DFT results

Calculations on elpasolite Rb<sub>2</sub>NaScF<sub>6</sub> with GGA-PBEsol yield a cell volume per atom of 15.8 Å^3/atom.
With GGA-PBEsol, we obtain for LiAgCl<sub>2</sub> (P4/mmm, #123) a cell volume per atom of 17.7 Å^3/atom.
Calculations on FeCoPt2B4 (Pm) (+1.6% biaxial strain in the (100) plane) with DFT-LDA yield a cell volume per atom of 9.2 Å^3/atom.
Calculations on Si<sub>2</sub>N<sub>2</sub>O (Cmc2<sub>1</sub>, #36) with GGA-PBE yield a cell volume per atom of 12.1 Å^3/atom. Measurements on Si2N2O (Cmc21) find a volume of 11.70 Å³/atom (diffraction).
With GGA-PBE, we obtain for BaNbO<sub>2</sub>S (P4/mmm, #123) a cell volume per atom of 17.5 Å^3/atom.
Calculations on Sr<sub>2</sub>ZrSnO<sub>6</sub> (P4/mmm, #123) with rigid-ion Morse (force field) yield a cell volume per atom of 13.9 Å^3/atom.
With RPBE, we obtain for TaNbC (P3m1, #156) (+3% biaxial strain in the (10-10) plane) a cell volume per atom of 14.8 Å^3/atom.
With AM05, we obtain for WMoN (R3m, #160) (at 1.5 GPa) a cell volume per atom of 11.8 Å^3/atom.
With r²SCAN, we obtain for PbSi<sub>3</sub>C<sub>2</sub>Ge<sub>2</sub> (Cmm2, #35) (at 5 GPa) a cell volume per atom of 16.1 Å^3/atom.
With rev-vdW-DF2, we obtain for Ge2C3 (R3m) a cell volume per atom of 11.3 Å^3/atom.
Calculations on Li<sub>3</sub>FeN<sub>2</sub> (Ibam, #72) (-1.2% uniaxial strain along [010]) with PET-OMat-S (machine-learned potential) yield a cell volume per atom of 9.0 Å^3/atom.
Calculations on YSc<sub>2</sub>Ga<sub>2</sub>N<sub>5</sub> (Imm2, #44) (-1.6% uniaxial strain along [001]) with r²SCAN yield a cell volume per atom of 11.3 Å^3/atom.
Calculations on CoAgSn<sub>2</sub> (Pmn2<sub>1</sub>, #31) with GGA-PBEsol yield a cell volume per atom of 18.8 Å^3/atom.
Calculations on zinc-blende ZnS (F-43m, #216) (+2% uniaxial strain along [111]) with DFT-LDA yield a cell volume per atom of 18.7 Å^3/atom. Measurements on unstrained ZnS (F-43m) find a volume of 20.51 Å³/atom (diffraction).
With PET-OMat-S (machine-learned potential), we obtain for ordered MnHg<sub>0.5</sub>Cd<sub>0.5</sub> (Fm-3m, #225) a cell volume per atom of 18.2 Å^3/atom.
Calculations on HfZrTi2Si8 (Amm2) (+2% biaxial strain in the (001) plane) with PET-OMat-S (machine-learned potential) yield a cell volume per atom of 15.9 Å^3/atom.